| Formula | Symmetry | Case | observed | Theory | Result |
|---|---|---|---|---|---|
| BaMgAu$_2$Zn | F222 | F222 order | - | PET-OMat-S (machine-learned potential) | speed of sound (shear waves, polycrystal) 1.290 km s⁻¹; elastic Debye temperature θ$_D$ 148.4 K |
| ScGaWO$_6$ | P$\bar{3}$1c | - | - | PBEsol | arithmetic mean of the Voigt and Reuss shear moduli 80.47 GPa; VRH Young's modulus 209.7 GPa; elastic stiffness constant C$_{11}$ 323.4 GPa; elastic stiffness constant C$_{12}$ 155.1 GPa; elastic stiffness constant C$_{13}$ 118.1 GPa |
| B2 PdCu | - | - | volume = 13.34 Å³/atom (diffraction) | HSE06 | volume 13.5 Å³ per atom |
| Y$_2$Bi$_4$O$_9$ | C2/m | - | - | EV93 | calculated E$_{gap}$ 1.43 eV |
| In$_3$GaSb$_4$ | I$\bar{4}$2m | -2% uniaxial strain along [110] | - | r²SCAN | lattice constant a 6.393 Å; cell length c 26.02 Å; calculated density 5.630 g/cm³; ⟨d$_{NN}$⟩ 2.727 Å; shortest Sb–X distance (X in the first shell) 2.665 Å; maximum first-shell Sb–neighbour separation r$_{max}$ 2.839 Å |
| Mn$_4$CuAl$_5$ | P4/mmm | - | - | PET-OMat-S (machine-learned potential) | enthalpy of formation -0.29 eV per atom |
| PtAgBr$_6$ | C2/m | - | - | mBEEF | average DOS within approximately ±0.2 eV of the Fermi level 0.385 states/eV per atom |
| Ti2Cu2GeSiSb2 | P-4m2 | - | - | PET-OMat-S (machine-learned potential) | arithmetic mean of the Voigt and Reuss shear moduli 37.97 GPa; VRH Young's modulus 100.7 GPa; elastic stiffness constant C$_{11}$ 145.2 GPa; elastic stiffness constant C$_{12}$ 99.73 GPa; elastic stiffness constant C$_{13}$ 75.51 GPa; elastic stiffness constant C$_{33}$ 103.1 GPa |